Task: estimate the DFT (r2SCAN) result for RuKO₃ in #221.
Answer: calculated density 5.396 g cm⁻³, avg. NN distance rNN 2.095 angstrom, unit-cell edge length a 3.869 angstrom and mean distance d_avg of the 6 nearest atoms from the Ru site 1.934 angstrom

Experiment gives BiPtTb (F-43m) a = 6.665 Å (powder X-ray diffraction).
Q: What does DFT-PBEsol give for half-Heusler BiPtTb?
A: The calculated density is 12.62 g cm⁻³, the avg. NN distance rNN is 2.887 angstrom, the unit-cell edge length a is 6.666 angstrom and the mean distance d_avg of the 4 nearest atoms from the Bi site is 2.887 angstrom.

Task: estimate the DFT-PBEsol result for GaScO3 in Cmcm.
Answer: calculated density 5.583 g cm⁻³, avg. NN distance rNN 2.003 angstrom, unit-cell edge length a 2.936 angstrom, unit cell dimension b 9.516 angstrom, unit-cell parameter c 6.927 angstrom and mean distance d_avg of the 6 nearest atoms from the Sc site 2.191 angstrom

Task: estimate the DFT (r2SCAN) result for Mn2Pt3Ni2 in Cm.
Answer: calculated density 13.83 g cm⁻³, avg. NN distance rNN 2.581 angstrom, unit-cell edge length a 8.752 angstrom, unit cell dimension b 2.780 angstrom, unit-cell parameter c 8.037 angstrom and β (conventional cell) 93.82 °

Q: What does DFT (r2SCAN) give for GeSnTe₂ in #123?
A: The calculated density is 6.276 g cm⁻³, the avg. NN distance rNN is 3.091 angstrom, the unit-cell edge length a is 4.372 angstrom, the unit-cell parameter c is 6.182 angstrom and the mean distance d_avg of the 6 nearest atoms from the Ge site is 3.091 angstrom.

Q: What does DFT (r2SCAN) give for Ti₇Sb in #139?
A: The calculated density is 5.362 g cm⁻³, the avg. NN distance rNN is 2.856 angstrom, the unit-cell edge length a is 4.039 angstrom, the unit-cell parameter c is 17.35 angstrom and the mean distance d_avg of the 12 nearest atoms from the Sb site is 2.971 angstrom.

Task: estimate the DFT (r2SCAN) result for GaSc₃ in #221.
Answer: calculated density 4.044 g cm⁻³, avg. NN distance rNN 3.097 angstrom, unit-cell edge length a 4.380 angstrom and shortest interatomic distance involving Ga 3.097 angstrom

Q: What does r2SCAN+D3(BJ) give for CH₄Sb₂Te in #18 (under an applied pressure of 0.5 GPa)?
A: The calculated density is 3.349 g cm⁻³, the avg. NN distance rNN is 1.790 angstrom and the mean distance d_avg of the 2 nearest atoms from the Sb site is 1.725 angstrom.

Task: estimate the DFT-PBEsol result for RuNi3Co2 in P3m1.
Answer: calculated density 9.927 g cm⁻³, avg. NN distance rNN 2.457 angstrom, unit-cell edge length a 2.514 angstrom, unit-cell parameter c 12.07 angstrom and mean distance d_avg of the 12 nearest atoms from the Co site 2.489 angstrom

Q: What does DFT (r2SCAN) give for K4NiP2 in R-3m (remark: not the ground state)?
A: The calculated density is 2.000 g cm⁻³, the avg. NN distance rNN is 2.819 angstrom, the unit-cell edge length a is 5.544 angstrom, the unit-cell parameter c is 25.92 angstrom and the mean distance d_avg of the 2 nearest atoms from the Ni site is 2.115 angstrom.

Q: What does DFT (r2SCAN) give for Al₃GaSc₂ in #166?
A: The calculated density is 3.764 g cm⁻³, the avg. NN distance rNN is 2.807 angstrom, the unit-cell edge length a is 5.319 angstrom, the unit-cell parameter c is 13.00 angstrom and the mean distance d_avg of the 16 nearest atoms from the Sc site is 3.150 angstrom.

Q: What does DFT-PBEsol give for Be₂Hg₃Se₄Te in #160?
A: The calculated density is 7.104 g cm⁻³, the avg. NN distance rNN is 2.452 angstrom, the unit-cell edge length a is 4.068 angstrom, the unit-cell parameter c is 52.04 angstrom and the mean distance d_avg of the 4 nearest atoms from the Hg site is 2.646 angstrom.

Task: estimate the hybrid DFT (HSE06) result for BiScBa₂O₆ in #148.
Answer: calculated density 7.093 g cm⁻³, avg. NN distance rNN 2.248 angstrom, unit-cell edge length a 5.914 angstrom, unit-cell parameter c 14.48 angstrom and mean distance d_avg of the 6 nearest atoms from the Ba site 2.929 angstrom

Task: estimate the DFT-PBEsol result for Co₁₂Mo₂WTi in #187.
Answer: calculated density 10.64 g cm⁻³, avg. NN distance rNN 2.442 angstrom, unit-cell edge length a 5.029 angstrom, unit-cell parameter c 8.060 angstrom and mean distance d_avg of the 12 nearest atoms from the Ti site 2.521 angstrom

Task: estimate the DFT (r2SCAN) result for NbSn₂AlO₆ in #38.
Answer: calculated density 5.990 g cm⁻³, avg. NN distance rNN 1.935 angstrom, unit-cell edge length a 7.684 angstrom, unit cell dimension b 5.667 angstrom, unit-cell parameter c 5.772 angstrom and mean distance d_avg of the 2 nearest atoms from the Sn site 2.242 angstrom

Q: What does DFT (r2SCAN) give for Ti5TaRu6 in Cmmm?
A: The calculated density is 9.675 g cm⁻³, the avg. NN distance rNN is 2.660 angstrom, the unit-cell edge length a is 4.368 angstrom, the unit cell dimension b is 13.09 angstrom, the unit-cell parameter c is 6.164 angstrom and the Ru-site bond distance averaged over the first neighbor shell is 2.755 angstrom.